When face-centered cubic cobalt is calculated with DFT (r2SCAN), the V/N is 11 Å^3/atom. As measured, it has a volume of 11.13 Å³/atom (291 K, diffraction). When PdIBr (space group P212121, #19) is calculated with an optimally tuned hybrid (PBE-based), the tuned SR EXX fraction is 37.4 % and the second central moment of the Wannier function used in the tuning procedure is 2.30 Å². When the (110) surface of CaCo2Ni2 (space group I4/mmm) is calculated with DFT (r2SCAN), the workfunction is 3.9 eV. When the (010) surface of CuMgHg2GaTe5 (space group C2221) is calculated with r2SCAN+rVV10, the surface energy γ is 0.3 J m⁻². When Na4ZnP2 (space group R-3m, #166) is calculated with r2SCAN+rVV10, the magnetic moment per atom is 0.0 μ_B/atom. We ran DFT (r2SCAN) on Al2WO6(211) surface (space group P42/mnm, #136) and found that its surface energy γ is 1.2 J m⁻². When RaBa2SrCe3ThAs8 (space group C2/m, #12) is calculated with r2SCAN+rVV10, the V/N is 31 Å^3/atom. When Pt3O4 (space group Pm-3n) is calculated with DFT (r2SCAN), the V/N is 13 Å^3/atom.